DFT results

Q: What does DFT-PBEsol give for Pt2AgAu5 in I4/mmm (under uniaxial strain of -2% in the [110] direction) (remark: without LO-TO splitting)?
A: The highest optical phonon frequency at Γ is 179 cm⁻¹.

Task: estimate the BLYP+D3 result for Cl in Cmce (P = 2 GPa) (remark: without LO-TO splitting).
Answer: highest optical phonon frequency at Γ 431 cm⁻¹
In the lab, Cl (Cmce) at ambient pressure shows a highest zone-centre phonon of 540 cm⁻¹ (15 K, Raman spectroscopy).